Task: estimate the HSE06 result for the (10-10) face of Zr3In [P63/mmc] (10.8 Å thick).
Answer: density of states within about 0.2 eV of the Fermi energy 0.737 states/eV per atom

Q: What does r2SCAN give for YSc2CuAl3Ge2 [Amm2]?
A: The lattice constant a is 4.026 Å, the unit-cell parameter b is 11.86 Å, the unit-cell edge length c is 6.784 Å, the theoretical density is 4.803 g/cm^3, the mean NN distance is 2.632 Å and the separation of the closest pair of atoms is 2.514 Å.

Experimentally, YGa6 (P4/nbm) has a volume of 19.07 Å³/atom (diffraction).
Task: estimate the r2SCAN result for YGa6 [P4/nbm].
Answer: volume 19 Å3/atom

Q: What does PBEsol give for the (100) face of MgAg2Cu [I4/mmm] (8.0 Å thick)?
A: The calculated electronic band gap is 0.0 eV.

Q: What does r2SCAN give for Cu2MoO5 [C2/m]?
A: The heat of formation is -1.4 eV/atom.

Task: estimate the HSE06 result for a neutral Ge-on-Nb antisite (site 1 of 2) in Nb4GeSe8 [P-1] (26-atom cell, from the pure elements) (remark: doubtful: it includes the strain energy of another functional's geometry).
Answer: E_f 3.8 eV

Experiment gives VO2 (Pnma) a = 9.446 Å (quoted from Muller and Joubert, on the paper's own axes) and a density of 4 g/cm³ (paramontroseite, orthorhombic).
Task: estimate the r2SCAN result for paramontroseite vanadium dioxide.
Answer: lattice constant a 9.284 Å, unit-cell parameter b 2.835 Å, unit-cell edge length c 4.808 Å, theoretical density 4.353 g/cm^3, mean NN distance 1.845 Å and separation of the closest pair of atoms 1.835 Å

Task: estimate the r2SCAN result for a Hf dopant on a Zr site (HfZr) in ZrCu5 [P6/mmm] (1-in-6 replacement).
Answer: energy of substitution 0.2 eV

Q: What does HSE06 give for the (001) surface of Ca4IrCu [C2/c] (5.3 Å film)?
A: The vacuum work function is 2.5 eV.

Q: What does HSE06 give for a neutral Cr vacancy (VCr) in CrNi2 [I4/mmm] (27-atom supercell)?
A: The density of states within about 0.4 eV of the Fermi energy is 0.703 states/eV per atom.

Q: What does HSE06 give for AuAgIn [I4mm] (remark: doubtful: it includes the strain energy of another functional's geometry)?
A: The heat of formation is -0.1 eV/atom.

Task: estimate the PBEsol result for ordered Zr0.5Ti2.5Pt2Ni [Pm].
Answer: mean interatomic distance between titanium and its 11 nearest neighbouring atoms 2.814 Å and mean interatomic distance between zirconium and its 11 nearest neighbouring atoms 2.893 Å

Task: estimate the r2SCAN result for a neutral In vacancy (VIn) in Sc3In2AlN6 [P-3m1] (36-atom supercell).
Answer: average outward displacement of the defect's nearest neighbors 0.110 Å and maximum host-atom displacement 0.118 Å

Q: What does WC give for Zn2ZrF8 [C2/m] (remark: doubtful)?
A: The hole effective mass m_h* harmonically averaged over directions is 2.683 m_0.

Task: estimate the PBEsol result for ordered Sc0.75In0.25N [Pm-3m].
Answer: lattice constant a 4.524 Å

Experimentally, Ni3Sn (LT, P63/mmc) has a formation enthalpy of -99.6 kJ/mol (298 K, nominal composition Ni0.74Sn0.26, tin solution calorimetry).
Task: estimate the r2SCAN+rVV10 result for Ni3Sn [I4/mmm].
Answer: heat of formation -0.1 eV/atom

Q: What does SevenNet-0 (machine-learned potential) give for LaRhPdSbAs [P4/nmm]?
A: The G_VRH is 22.01 GPa, the polycrystalline Young's modulus (Hill) is 62.00 GPa, the single-crystal elastic constant C11 is 142.9 GPa, the single-crystal elastic constant C12 is 84.13 GPa, the single-crystal elastic constant C13 is 102.7 GPa and the single-crystal elastic constant C33 is 158.3 GPa.

Task: estimate the LDA result for NbCo2Cu [Fm-3m].
Answer: density of states within about 0.4 eV of the Fermi energy 0.623 states/eV per atom

Q: What does PBEsol give for Ti3Al2 [C2/m]?
A: The net magnetization is 0.2 μ_B/atom.

Task: estimate the r2SCAN result for the (10-11) face of Zr2C (dizirconium carbide) [R-3m] (11.3 Å thick).
Answer: mean NN distance 2.266 Å, film thickness measured between the outermost atomic centers 9.746 Å and separation of the closest pair of atoms 2.208 Å

Q: What does LDA give for MnB4 (manganese tetraboride) [Pnnm]?
A: The density of states within about 0.4 eV of the Fermi energy is 0.281 states/eV per atom, the spin polarization P close to the Fermi level is 6.42 % and the highest spin magnetic moment among all atomic sites is 0.381 μ_B.

Q: What does r2SCAN+D3(BJ) give for a sheet of PtV2Se6 [C2/m] (2 layers)?
A: The vacuum work function is 5.6 eV.

Q: What does HSE06+D3 give for a sheet of Hf2ZrTiSe8 [C2/m] (3 layers)?
A: The mean NN distance is 2.608 Å, the out-of-plane distance between the outermost atoms is 15.79 Å and the average interlayer distance d is 6.311 Å.

Task: estimate the r2SCAN+SOC result for the (11-20) face of La2AgIn3 [P3m1] (9.8 Å thick).
Answer: vacuum work function 3.7 eV